Computed values

- CaGaSiH (space group P3m1): DFT-r2SCAN (remark: without LO-TO splitting) highest phonon wavenumber at q = 0 (without LO–TO splitting) 1223 1/cm
- ordered LiIn0.5Al0.5 (space group Fm-3m): DFT-PBEsol (remark: without LO-TO splitting) highest phonon wavenumber at q = 0 (without LO–TO splitting) 352 1/cm
- K4AsI (space group I4/mmm): PET-OMAD-S (machine-learned potential) (remark: without LO-TO splitting) highest phonon wavenumber at q = 0 (without LO–TO splitting) 138 1/cm
- PbGa2H2 (space group P-3m1): PET-OMat-S (machine-learned potential) (remark: without LO-TO splitting) highest phonon wavenumber at q = 0 (without LO–TO splitting) 1275 1/cm
- In2BAl2N5 (space group R3m): PET-OMat-S (machine-learned potential) (remark: without LO-TO splitting) highest phonon wavenumber at q = 0 (without LO–TO splitting) 1094 1/cm
- Li2PbNAs (space group P4/mmm), under biaxial strain of +0.5% in the (001) plane: optB88-vdW (remark: without LO-TO splitting) highest phonon wavenumber at q = 0 (without LO–TO splitting) 523 1/cm
- half-Heusler TiCoAs, pressurized to 2.5 GPa: DFT-PBE (remark: without LO-TO splitting) highest phonon wavenumber at q = 0 (without LO–TO splitting) 286 1/cm
- HfPtSi (space group F-43m), +2% equibiaxial strain in (110), other strain components zero: DFT-PBE (remark: without LO-TO splitting) highest phonon wavenumber at q = 0 (without LO–TO splitting) 242 1/cm
- Ba2SrTi3O9 (space group Amm2): SevenNet-0 (machine-learned potential) (remark: without LO-TO splitting) highest phonon wavenumber at q = 0 (without LO–TO splitting) 761 1/cm
- CaSnO3 (space group Pm-3m), on the lattice of SrSnO3: CHGNet 0.3.0 (machine-learned potential) (remark: without LO-TO splitting) highest phonon wavenumber at q = 0 (without LO–TO splitting) 610 1/cm
- YbMg2Sb2 (space group P-3m1): DFT-r2SCAN (remark: without LO-TO splitting) highest phonon wavenumber at q = 0 (without LO–TO splitting) 246 1/cm
- CdZnAl4O8 (space group F-43m): MACE-MPA-0 (machine-learned potential) (remark: without LO-TO splitting) highest phonon wavenumber at q = 0 (without LO–TO splitting) 787 1/cm
- Pb2SnTiO6 (space group Amm2): DFT-PBEsol (remark: without LO-TO splitting) highest phonon wavenumber at q = 0 (without LO–TO splitting) 770 1/cm
- LuAgV4O12 (space group P-1): DFT-PBEsol (remark: without LO-TO splitting) highest phonon wavenumber at q = 0 (without LO–TO splitting) 978 1/cm
- HfNbNi2 (space group P4/mmm), pressurized to 9 GPa: DFT-PBEsol (remark: without LO-TO splitting) highest phonon wavenumber at q = 0 (without LO–TO splitting) 217 1/cm
- Cd2Zn2S3Te (space group Pmmm): SevenNet-l3i5 (machine-learned potential) (remark: without LO-TO splitting) highest phonon wavenumber at q = 0 (without LO–TO splitting) 249 1/cm
- ZnGeN2 (space group R-3m): DFT-PBEsol (remark: without LO-TO splitting) highest phonon wavenumber at q = 0 (without LO–TO splitting) 626 1/cm [lab value: ZnGeN2 (Pna21): highest zone-centre phonon = 785.9 cm⁻¹ (single crystal, polarized micro-Raman)]
- TiPd6Ge3Si3 (space group P3m1): MACE-MPA-0 (machine-learned potential) (remark: not the ground state; without LO-TO splitting) highest phonon wavenumber at q = 0 (without LO–TO splitting) 377 1/cm
- TiN, under biaxial strain of +1.5% in the (001) plane: DFT-PBEsol (remark: without LO-TO splitting) highest phonon wavenumber at q = 0 (without LO–TO splitting) 552 1/cm
- ordered GaTe0.5Se0.5 (space group R3m), under biaxial strain of -3.6% in the (0001) plane: PET-OMAD-S+D3(BJ) (machine-learned potential) (remark: without LO-TO splitting) highest phonon wavenumber at q = 0 (without LO–TO splitting) 307 1/cm
- HfSnS4 (space group P-3m1): optB88-vdW (remark: without LO-TO splitting) highest phonon wavenumber at q = 0 (without LO–TO splitting) 342 1/cm
- LiPSe2 (space group P4/mmm): PET-OMat-S (machine-learned potential) (remark: without LO-TO splitting) highest phonon wavenumber at q = 0 (without LO–TO splitting) 344 1/cm
- Al4PN3 (space group P-43m): DFT-r2SCAN (remark: without LO-TO splitting) highest phonon wavenumber at q = 0 (without LO–TO splitting) 604 1/cm
- ordered Ge0.5Si0.5O2 (space group Cmmm), under uniaxial strain of -1.2% in the [001] direction: rigid-ion Morse (force field) (remark: without LO-TO splitting) highest phonon wavenumber at q = 0 (without LO–TO splitting) 1008 1/cm
- GaNbO4 (space group Cmmm): MACE-MPA-0 (machine-learned potential) (remark: without LO-TO splitting) highest phonon wavenumber at q = 0 (without LO–TO splitting) 760 1/cm
- TaIrO4 (space group P21/c): MACE-MPA-0 (machine-learned potential) (remark: without LO-TO splitting) highest phonon wavenumber at q = 0 (without LO–TO splitting) 678 1/cm
- wurtzite AlSb (space group P63mc), under uniaxial strain of -0.75% in the [0001] direction: DFT-r2SCAN (remark: without LO-TO splitting) highest phonon wavenumber at q = 0 (without LO–TO splitting) 327 1/cm [lab value: unstrained AlSb (F-43m): highest zone-centre phonon = 319 cm⁻¹ (infrared reststrahlen reflectivity)]
- HgZnSeTe (space group P3m1), lattice parameters set to CdZnSeTe values: DFT-PBEsol (remark: without LO-TO splitting) highest phonon wavenumber at q = 0 (without LO–TO splitting) 178 1/cm
- NbRuO4 (space group Cmmm): PET-OMat-S (machine-learned potential) (remark: without LO-TO splitting) highest phonon wavenumber at q = 0 (without LO–TO splitting) 642 1/cm
- HfSc3N4 (space group Pm-3m): MACE-MPA-0 (machine-learned potential) (remark: without LO-TO splitting) highest phonon wavenumber at q = 0 (without LO–TO splitting) 503 1/cm
- low quartz (SiO2): PET-OMAD-S (machine-learned potential) (remark: without LO-TO splitting) highest phonon wavenumber at q = 0 (without LO–TO splitting) 1125 1/cm [lab value: highest zone-centre phonon = 1157 cm⁻¹ (1.5 K, infrared reflectivity fit)]
- ordered HgSe0.75Te0.25 (space group P3m1): SevenNet-0+D3(BJ) (machine-learned potential) (remark: without LO-TO splitting) highest phonon wavenumber at q = 0 (without LO–TO splitting) 167 1/cm